Calculated properties

Task: estimate the PBEsol result for the (0001) surface of SrHg3 (P63/mmc) (10.2 Å film).
Answer: surface energy 0.55 J/m²

Q: What does HISS give for a sheet of InSbSe3?
A: The calculated largest energy gap near the Fermi level is 1.060 eV and the calculated gap between the highest occupied and lowest unoccupied levels is 1.060 eV.

Q: What does r2SCANh give for N substituting for O (site 1 of 4) in MoInO4 (P21/c) (1 in 32)?
A: The calculated gap between the highest occupied and lowest unoccupied levels is 1.322 eV, the net spin magnetic moment per cell is 7 μB and the largest local magnetic moment (spin contribution) is 0.591 μB.

Task: estimate the HSE06 result for phosphorus-site antimony (Sb_P) (2-fold site) in orthorhombic AlSiP3 (#62) (1 out of 24).
Answer: lattice constant a 5.898 Å, unit cell dimension b 9.921 Å, unit-cell edge length c 6.117 Å, ⟨dNN⟩ (dopant site, 2-fold coordination) 2.515 Å and relative change in mean atomic volume 1.556 %

Q: What does PBEsol give for platinum-site zinc (Zn_Pt) in cubic YPtPdIn (#216) (1 out of 8)?
A: The substitutional energy is 1.16 eV.

Task: estimate the LC-ωPBE result for GaAl3Sb2As2 (Amm2).
Answer: atomic volume 24.9 Å3/atom

Q: What does PBEsol give for cubic Cs2RbCrF6 (#225)?
A: The Voigt–Reuss–Hill shear modulus is 15.14 GPa, the Hill Young's modulus EH is 40.01 GPa, the elastic constant C11 is 78.43 GPa, the elastic constant C12 is 16.83 GPa, the elastic constant C44 is 9.00 GPa and the highest Γ-point phonon frequency of the simulation cell is 526.5 cm-1.

Task: estimate the PBEsol result for monoclinic KNiCl3 (potassium nickel trichloride) (#12).
Answer: atomic volume 25.9 Å3/atom
In experiments on KNiCl3 (P63cm), the volume is 23.80 Å³/atom (diffraction).